DFT results

GGA-PBEsol run on hexagonal hafnium zirconium niobium nitride (Hf2ZrNbN4) [P-6m2] finished: formation energy from the elements = -1.70 eV per atom
GW (G0W0@HSE06) run on pyrite-type MgO2, biaxially strained by -3% in the (001) plane finished: theoretical band-gap energy = 8.48 eV [observed: MgO2 (Pa-3): optical gap 4.41 eV (nanostructure, UV-Vis absorption)]
r²SCAN run on orthorhombic strontium calcium beryllium phosphide (SrCaBeP2) [Cmc21] finished: lowest q = 0 optical phonon frequency ν_opt (minus sign if imaginary) = 89.10 cm^-1, lattice thermal conductivity (κ_xx + κ_yy + κ_zz)/3 at room temperature = 1.876 W/mK, average κ_L at room temperature (isotopically pure) = 1.879 W/mK
WC run on TaIrGe [F-43m] finished: theoretical minimum direct band gap = 1.602 eV
GGA-PBEsol run on tetragonal Zr-V-Ga compound ZrVGa [I4/mmm] finished: C33 = 268.6 GPa, C44 = 90.71 GPa, VRH Poisson's ratio = 0.293
LDA run on Cd3ZnTe4 [Amm2] finished: theoretical band-gap energy = 0.45 eV
PET-MAD-S 1.6 (machine-learned potential) run on tetragonal Cu2HgSiS4 [I-42m] finished: compression modulus = 74 GPa
BEEF-vdW run on tetragonal W-Ru-Ni compound W2RuNi [P4/mmm] finished: average volume per atom = 14.3 Å³ per atom
PET-OMat-S (machine-learned potential) run on cubic vanadium tin oxide (V6Sn2O) [Fm-3m] (remark: doubtful: the cell is unstable against strain in DFT) finished: polycrystalline longitudinal sound velocity = 5.206 km/s, aggregate shear-wave velocity V_S = 2.827 km/s, Debye temperature from elastic constants = 366.6 K
HSE run on tetragonal Ag-Au-Sn compound AgAuSn [I4mm] (remark: without LO-TO splitting) finished: top zone-centre optical mode = 151 cm^-1
r2SCAN+D3(BJ) run on monoclinic Sc3Se2S2 [C2/m] finished: average volume per atom = 20.8 Å³ per atom
WC run on tetragonal magnesium gold sulfide (MgAu2S4) [I41/a] finished: average volume per atom = 18.9 Å³ per atom
HSE run on monoclinic scandium indium selenide (ScInSe3) [P21/m] (remark: doubtful: it includes the strain energy of another functional's geometry) finished: formation energy from the elements = -1.29 eV per atom
GGA-PBEsol run on Ag2IrCuAl2 [F222] finished: DOS near E_F (about ±0.2 eV) = 0.285 states/eV per atom, free-carrier plasma energy averaged over all directions = 4.959 eV, orientation-averaged ρλ product = 15.30 10⁻¹⁶ Ω m²
r²SCAN run on trigonal calcium lanthanum gold arsenide (CaLaAu2As2) [P-3m1] finished: calculated density = 8.600 g/cm³, average nearest-neighbor distance ⟨d_NN⟩ = 2.776 angstrom, length of lattice vector a = 4.412 angstrom, cell length c = 8.279 angstrom, average distance from the Au site to its 3 nearest neighbors = 2.556 angstrom
GGA-PBEsol run on tetragonal Zr-Hf-Zn compound ZrHfZn [I4mm], constrained to the ZrTiZn lattice finished: lowest q = 0 optical phonon frequency ν_opt (minus sign if imaginary) = 145.0 cm^-1